DFT results

Task: estimate the DFT-PBE result for bcc Ta.
Answer: volume 18.3 Å³/atom
Experiment gives Ta (Im-3m) a volume of 18.01 Å³/atom (diffraction).

Q: What does MS2 give for As incorporated on the S sublattice in rock-salt MgS (1 in every 27 substituted)?
A: The net spin moment of the cell is 1 μB and the largest spin moment on one atom is 0.285 μB.

Q: What does DFT-PBEsol give for As incorporated on the Si sublattice (10-fold site) in CoCuSi4 [R-3m] (biaxial ε∥ = +4.5% in (0001) ({111} in cubic indices), 1/16 substitution)?
A: The density of states within about 0.4 eV of the Fermi level is 0.340 states/eV per atom.

Task: estimate the PBEsol+D3 result for the (110) surface of tetragonal CaC2 (10.8 Å thick) (remark: doubtful: it includes the strain energy of another functional's geometry).
Answer: surface energy 0.57 J/m2

Task: estimate the DFT (LDA) result for a 2D form of Hf3ZrSe7Te [Cm] (1-layer slab) (remark: doubtful).
Answer: density of states within about 0.2 eV of the Fermi level 0.120 states/eV per atom

Task: estimate the DFT (LDA) result for Y2Sc4AlInN8 [Fmmm].
Answer: mean distance from In to its 6 nearest neighbours 2.302 Å

Task: estimate the PBE+D3(BJ) result for a 2D form of Bi4AsTe4Cl [C2/m] (1-layer slab) (remark: doubtful: the gap is so narrow that the bands may be inverted).
Answer: mean electron effective mass 0.09 m_e

Q: What does DFT-PBEsol give for the (100) surface of SrCa2MgPb2 [Pmn21] (7.6 Å thick)?
A: The ionization energy is 2.91 eV.

Task: estimate the WC result for the (111) surface of CuNi3 [Pm-3m] (10.1 Å film) (remark: doubtful: it includes the strain energy of another functional's geometry).
Answer: surface energy 2.12 J/m2

Task: estimate the PBE+D3(BJ) result for a neutral vacancy on the Mo sublattice in NbMoS4 [P-6m2] (24-atom cell, μi = μi(pure element)).
Answer: formation energy 6.84 eV

Task: estimate the DFT (LDA) result for Ca2GeSn3O6 [Cm] (remark: doubtful: it includes the strain energy of another functional's geometry).
Answer: energy of mixing from CaSnO2 and GeSnO2 in the P4mm structure -22.08 meV/atom

Q: What does DFT-PBE give for a 2D form of FeSe [P4/nmm] (3-layer-thick film) (remark: doubtful)?
A: The work function is 4.33 eV.
Measurements on FeSe (P4/nmm) find a work function of 5.05 eV (on the (001) face, by laser photoemission, on a cleaved crystal).

Task: estimate the PET-MAD-S 1.6+D3(BJ) (machine-learned potential) result for MgZn4S4Se [R3m].
Answer: elastic constant C44 22.35 GPa

Q: What does DFT-PBEsol give for the (111) surface of fcc Ni (6.0 Å thick) (remark: doubtful)?
A: The net magnetic moment is 0.72 μB/atom.

Q: What does optB88-vdW give for a (11-20) film of CoPt (about 8 Å thick ({110} on the underlying cubic axes), with Fe for the outermost Co)?
A: The net magnetic moment is 1.29 μB/atom.

Task: estimate the DFT (LDA) result for a neutral vacancy on the In sublattice (next to 3 As and 1 P) in In3P2As [P3m1] (24-atom cell, μi = μi(pure element)) (remark: doubtful).
Answer: formation energy 3.22 eV